Computed values

| Formula | Symmetry | Case | Method | Remark | Result | observed |
|---|---|---|---|---|---|---|
| tetragonal CeFeSi | P4/nmm, no. 129 | biaxial ε_∥ = +0.75%, (001) plane | DFT (PBEsol) | - | average volume per atom 17.6 Å3/atom | - |
| orthorhombic C5H12Cl2N2Pd | P212121, no. 19 | under 4.5 GPa pressure | rVV10 | doubtful | conduction-band effective mass 6.75 m_e | - |
| tetragonal carbon dioxide | P42/mnm, no. 136 | - | rev-vdW-DF2 | - | conduction-band effective mass 0.73 m_e | - |
| tetragonal Nb5MnPt4 | P4/mmm, no. 123 | - | DFT-LDA | doubtful: it includes the strain energy of another functional's geometry | enthalpy of formation -0.49 eV atom⁻¹ | - |
| orthorhombic Ni2Au2In3Sn | Pmm2, no. 25 | - | PET-OMat-S (machine-learned potential) | without LO-TO splitting | ω_max(Γ) 197 cm-1 | - |
| tetragonal LuMn2Sn2 | I4/mmm, no. 139 | - | r2SCAN meta-GGA | not the ground state | density of electronic states g(E) within roughly 0.2 eV on either side of the Fermi level 0.650 states/eV per atom; largest single-site spin moment (m_max) 3.854 Bohr magnetons | - |
| delafossite LaCuO2 | R-3m | -3% biaxial strain in the (11-20) plane | r2SCAN meta-GGA | - | average volume per atom 17.5 Å3/atom | unstrained LaCuO2 (R-3m): volume 18.10 Å³/atom (diffraction) |
| tetragonal Ag4In3SbO4S4 | I4mm, no. 107 | - | r2SCAN meta-GGA | - | density of electronic states g(E) within roughly 0.4 eV on either side of the Fermi level 0.214 states/eV per atom | - |
| monoclinic C12Cl8N4S2 | C2/m, no. 12 | - | r²SCAN+D3(BJ) | - | average first-shell bond length around the S site 1.638 Å | - |
| cubic TaCu | Pm-3m, no. 221 | - | DFT-LDA | - | density of electronic states g(E) within roughly 0.2 eV on either side of the Fermi level 0.505 states/eV per atom; average band velocity magnitude at E_F 3.799 10⁵ m/s; G_Hill 35.51 GPa; aggregate Young's modulus Y (VRH) 101.0 GPa; C11 233.0 GPa; C12 211.1 GPa | - |
| cubic CaCo7O12 | Im-3, no. 204 | - | DFT (PBEsol) | not the ground state | total magnetic moment per atom 0.35 μB/atom | - |
| monoclinic Co2Ni2PtAl5 | P2/m, no. 10 | - | SG4 | - | average volume per atom 12.1 Å3/atom | - |
| Hg3Mg5S7Se | P3m1 | - | DFT-LDA | - | average volume per atom 23.7 Å3/atom | - |
| orthorhombic NbPd3Au5 | Imm2, no. 44 | - | DFT (PBEsol) | - | enthalpy of formation -0.17 eV atom⁻¹ | - |
| rhombohedral AuRhO2 | R-3m, no. 166 | +1.8% [1-100]/[0001] shear strain | mBJ | doubtful | computed E_g^dir 1.869 eV | - |
| tetragonal Ni6CoSi7 | P4/mmm, no. 123 | biaxial ε_∥ = -1%, (100) plane | r2SCAN meta-GGA | - | density of electronic states g(E) within roughly 0.4 eV on either side of the Fermi level 0.329 states/eV per atom; energy difference ΔE with respect to the unstrained lattice 0.558 meV atom⁻¹; average in-plane stress (σ_xx + σ_yy)/2 (tensile > 0) -0.438 GPa | - |
| tetragonal MnAgIn2Te4 | I-42m, no. 121 | biaxial ε_∥ = +1.5%, (001) plane | HSE06 hybrid DFT | - | total magnetic moment per atom 0.53 μB/atom | - |
| monoclinic Sr2MgCd3 | Cm, no. 8 | at the lattice parameters of Sr2MgAl3 | DFT (PBEsol) | - | elastic-constant Debye temperature T_D 185.0 K | - |
| monoclinic La3Cu2Zn4 | C2/m, no. 12 | - | r2SCAN meta-GGA | - | shortest bond length from La to its first coordination sphere 3.129 Å; maximum first-shell La–neighbour separation r_max 3.720 Å | - |
| orthorhombic CaMn2C2 | Fddd, no. 70 | AFM stacking of FM (010) layers | DFT-LDA | - | total magnetic moment per atom 0.00 μB/atom | - |
| CuTiNS | R-3m | on the lattice of CuHfNS | r2SCAN meta-GGA | - | density of electronic states g(E) within roughly 0.2 eV on either side of the Fermi level 0.270 states/eV per atom | - |
| CuPbF6 | R-3 | - | DFT (PBEsol) | - | total magnetic moment per atom 0.12 μB/atom | - |
| orthorhombic Ca2Ir2In | Immm, no. 71 | - | DFT-LDA | - | density of electronic states g(E) within roughly 0.2 eV on either side of the Fermi level 0.453 states/eV per atom | - |
| Ta2Co | I4/mcm | - | DFT (PBEsol) | - | average volume per atom 15.1 Å3/atom | volume 15.49 Å³/atom (diffraction) |